Calculated properties

At the PBE+SOC level, a (11-20)-cut slab of Bi (ca. 9 Å thick, outermost bismuth exchanged for germanium) shows a vacuum work function of 4.25 eV.
At the AM05 level, the (010) PtPdGe2 surface (Pmc21) (6.2 Å thick film) shows a vacuum work function of 4.70 eV.
According to GGA-PBE, TiO2 (Pnma) has a computed minimum direct band gap of 3.263 eV. In the lab, TiO2 (anatase, I41/amd) shows a smallest direct gap of 3.98 eV (experiment quoted from earlier work).
At the MACE-MPA-0 (machine-learned potential) level, Hf5CN4 (I4/m) shows a formation energy of -1.71 eV per atom.
At the r²SCAN level, the (100) W3Ge2Si4 surface (Fmm2) (9.2 Å thick film) shows a vacuum work function of 4.41 eV.
At the LAK level, the (10-10) MgLiP surface (P-62m) (11.3 Å thick film) shows an IP of 3.98 eV.
According to GGA-PBEsol, the (110) ordered Hf0.5Ti0.5N surface (P4/mmm) (4.4 Å thick film) has an E_surf of 1.62 J/m^2.
According to LDA, a Ge atom occupying a P lattice site (Ge_P) in Al3PAs2 (P3m1) (site fraction 1/4) (remark: doubtful) has a cell spin magnetic moment of 0.000 Bohr magnetons and a maximum spin magnetic moment on a single atom of 0.000 Bohr magnetons.
According to GGA-PBEsol, a neutral O interstitial (O_i) in ordered Ge0.25Si0.75O2 (C2) (24-atom cell, μ_i = μ_i(pure element)) (remark: doubtful: it includes the strain energy of another functional's geometry) has an E_form of 1.68 eV.
According to GGA-PBEsol, NbC (P63/mmc) has a unit cell dimension a of 3.122 Å, a c-axis length of 10.67 Å, a density of 7.734 g/cm3, a ⟨d_NN⟩ of 2.213 Å and a smallest interatomic separation of 2.183 Å. Measurements on NbC (face-centred cubic, Fm-3m) find a density of 7.85 g/cm³.
At the LDA level, a two-dimensional (2D) nanosheet of GaScO3 (P3m1) (1L nanosheet) (remark: doubtful) shows an EA of 5.04 eV.
According to r²SCAN, a neutral W vacancy defect (Vac_W) (next to 5 S and 1 Se) in a sheet of W2MoS5Se (27-atom supercell) (remark: doubtful) has an EA of 5.58 eV.
At the MACE-MPA-0 (machine-learned potential) level, HfNbZrTiO8 (Pm) shows a VRH shear modulus G of 45.96 GPa, a Young's modulus E in the Hill approximation of 124.0 GPa, a maximum zone-centre phonon frequency ω_max of the modelled cell of 637.9 cm^-1, an alloy formation enthalpy from the Pm parent compounds Hf2ZrTiO8 and Nb2ZrTiO8 of -21.94 meV/atom, a Voigt-Reuss-Hill Poisson ratio ν_VRH of 0.349 and a longitudinal sound speed in the polycrystalline material of 5.491 km/s.
At the optB88-vdW level, a S atom occupying a Br lattice site (S_Br) in Li3Cl2Br (C2/m) (site fraction 1/5) shows a cell spin magnetic moment of 1 Bohr magnetons and a maximum spin magnetic moment on a single atom of 0.691 Bohr magnetons.
According to GGA-PBEsol, Sn5PbC2Ge4 (C2) has a near-Fermi-level density of states (DOS, window half-width ≈ 0.4 eV) of 0.207 states/eV per atom and an alloy formation enthalpy from the I-4m2 parent compounds Sn3CGe2 and Pb3CGe2 of 2.957 meV/atom.
At the GGA-PBE level, a neutral Co vacancy in RhCoAl2 (P4/mmm) (32-atom cell) shows an average displacement of first-nearest-neighbor atoms away from the defect site of -0.055 Å and a greatest distance moved by any host atom of 0.055 Å.
At the rev-vdW-DF2 level, ReAg2Cl6 (R-3) shows a unit cell dimension a of 6.509 Å, a c-axis length of 16.75 Å, a density of 4.983 g/cm3, a ⟨d_NN⟩ of 2.409 Å and an average layer-to-layer distance of 5.582 Å. In experiments on ReAg2Cl6 (R-3), a = 6.573, c = 16.731 Å (293 K, diffraction).
According to optB88-vdW, the (100) C54 TiGe2 surface (Fddd) (6.3 Å thick film) has a vacuum work function of 4.00 eV.
According to PBE+D3, Cd3HgS2Se2 (Cm) has an electron effective mass m* of 0.04 m_0.
At the SevenNet-0 (machine-learned potential) level, Ti3Pb (P63/mmc) shows an average volume per atom of 18.8 Å3/atom.
At the r²SCAN level, the (0001) surface of hcp Ag (P63/mmc) (11.8 Å film) (remark: doubtful: it includes the strain energy of another functional's geometry) shows an E_surf of 0.90 J/m^2. In the lab, Ag (Fm-3m) shows a mean surface energy of 1.1 J/m².
According to r²SCAN, the (10-10) surface of ZrOs2 (P63/mmc) (9.0 Å film) has an E_surf of 2.89 J/m^2.
At the HSE06@PBE level, AgGaSeTe (Cc) shows a computed VBM–CBM gap of 1.12 eV.
At the r²SCAN level, a neutral N vacancy defect (Vac_N) (site 3 of 3) in Nb2W2CN3 (Pm) (24-atom supercell) shows a near-Fermi-level density of states (DOS, window half-width ≈ 0.4 eV) of 0.277 states/eV per atom.
At the GGA-PBE level, a sheet of WTeSe (Pm) (3 layers) (remark: doubtful) shows a vacuum work function of 4.51 eV.
At the GGA-PBE level, the (10-11) Y2TeO6 surface (R-3) (4.9 Å thick film) shows an IP of 5.75 eV.
According to GGA-PBE, Fe2PtNi9 (P4/mmm) has an average volume per atom of 11.5 Å3/atom.
According to GGA-PBEsol, the (11-20) TiCrCN surface (R3m) (5.9 Å thick film) (remark: not the ground state) has a vacuum work function of 4.05 eV.
At the HSE level, a two-dimensional (2D) nanosheet of Sb4AsTe4Br (Cm) (2 monolayers) (remark: doubtful) shows an IP of 5.49 eV.
At the PET-MAD-S 1.6 (machine-learned potential) level, TaNbC (P3m1) shows a bulk modulus B_0 of 234 GPa.
At the GGA-PBE level, the (110) FePt2Ni surface (P4/mmm) (3.8 Å thick film) shows an E_surf of 2.04 J/m^2.
At the MACE-MPA-0 (machine-learned potential) level, the (10-10) CuZn surface (R-3m) (4.5 Å thick film) shows an E_surf of 0.95 J/m^2.